Simulation summary

## monoclinic B3 In1 N1 P3 in Pm, no. 6
SOGGA results
DOS within ~0.2 eV of EF: 0.193 states/eV per atom

## monoclinic indium germanate, under biaxial strain of -1.2% in the (100) plane
MACE-MPA-0 (machine-learned potential) results
mean atomic volume: 13.3 Å3/atom
experimental value: unstrained In2Ge2O7 (C2/m): volume 12.54 Å³/atom (diffraction)

## monoclinic Ba2 O3 Sr1 in C2/m, no. 12, C2 atomic arrangement
DFT (r2SCAN) results
remark: doubtful
orientationally averaged effective hole mass (harmonic average): 1.086 m_e

## COS in R3m
DFT (r2SCAN) results
remark: doubtful: it includes the strain energy of another functional's geometry
E_f: -0.57 eV per atom

## hexagonal close-packed ruthenium, -0.75% strain applied along the [11-20] axis
OFR2 results
mean atomic volume: 13.3 Å3/atom
experimental value: unstrained Ru (P63/mmc): volume 13.57 Å³/atom (diffraction)

## Ti4SnSiC2 in P-6m2
hybrid DFT (HSE06) results
DOS within ~0.2 eV of EF: 0.308 states/eV per atom

## tetragonal Cu8 V1 in I4/mmm, no. 139
DFT (r2SCAN) results
ρ: 8.626 g/cm^3
average nearest-neighbor distance: 2.513 Å
lattice parameter a: 7.625 Å
c-axis length: 3.704 Å
mean bond length between the Cu site and its 12 nearest neighbours: 2.565 Å

## Fe3Sn2 in R-3m, +1% uniaxial strain along [0001]
DFT-PBEsol results
mean atomic volume: 15.6 Å3/atom

## monoclinic Pt3 Si1 in C2/m, no. 12, under biaxial strain of -0.75% in the (001) plane
DFT (r2SCAN) results
DOS within ~0.2 eV of EF: 0.196 states/eV per atom
energy difference ΔE with respect to the unstrained lattice: 1.389 meV per atom
mean in-plane stress σ∥ (positive = tensile): -1.982 GPa

## cubic Cd1 Li1 Pt1 V1 in F-43m, no. 216
DFT-PBEsol results
Poisson's ratio (Hill): 0.345
longitudinal wave velocity of the polycrystalline aggregate: 4.493 km/s
transverse elastic wave velocity in the polycrystal: 2.183 km/s
θD from the mean sound velocity: 298.3 K

## tetragonal Mo5 Nb2 in I4/mmm, no. 139
DFT (r2SCAN) results
mean atomic volume: 16.2 Å3/atom

## tetragonal Al1 Mg2 Na1 Se4 in I-42m, no. 121, with the lattice vectors of Mg2AgAlSe4
MACE-MPA-0+D3(BJ) (machine-learned potential) results
elastic modulus C44: 18.72 GPa
Poisson's ratio (Hill): 0.404
longitudinal wave velocity of the polycrystalline aggregate: 4.398 km/s
transverse elastic wave velocity in the polycrystal: 1.767 km/s
θD from the mean sound velocity: 203.5 K

## SnZn5Se2Te4 in P3m1
PET-MAD-S 1.6 (machine-learned potential) results
remark: without LO-TO splitting
ω_max(Γ): 206 cm-1

## Zn3InAlS6 in R3, on the lattice of Zn3InAlSe6
mBJ results
theoretical E_gap: 2.86 eV

## trigonal Ce2 Cl2 Ge1 in P-3m1, no. 164
HSE06+D3(BJ) results
remark: doubtful: it includes the strain energy of another functional's geometry
E_f: -2.04 eV per atom

## Ti4AuAsP2 in P-6m2
DFT-PBEsol results
DOS within ~0.2 eV of EF: 0.786 states/eV per atom

## Zr4Au4AlGa3 in P-43m, +3% uniaxial strain along [001]
DFT-PBEsol results
remark: doubtful: two programs disagree under PBEsol
RI at 193 nm: 1.558

## CoV3P4 in Pm
hybrid DFT (HSE06) results
mean atomic volume: 12.5 Å3/atom

## orthorhombic Al1 Cu2 Pt3 in Cmmm, no. 65
DFT-PBEsol results
bulk modulus B: 220 GPa

## tetragonal Mn1 Sn1 Sr1 in P4/nmm, no. 129, under 0.5 GPa
DFT (r2SCAN) results
volume change: -1.237 %

## cubic Cu1 Ru7 in Fm-3m, no. 225
MACE-MPA-0 (machine-learned potential) results
wavenumber of the lowest-lying optical phonon at the Brillouin zone centre (negative if imaginary): 44.13 cm-1

## orthorhombic O3 Pb1 Zn2 in Immm, no. 71, with the lattice vectors of BaZn2O3
hybrid DFT (HSE06) results
bulk modulus B: 108 GPa

## Fe4CoGa2 in R-3m
PBEsol+DMFT results
largest long-lived d-shell local moment in the paramagnetic state: 1.912 μB
largest instantaneous d-shell magnetic moment: 2.382 μB

## orthorhombic I4 Mg1 Na2 in Cmmm, no. 65
DFT (r2SCAN) results
theoretical direct gap Eg,dir: 4.127 eV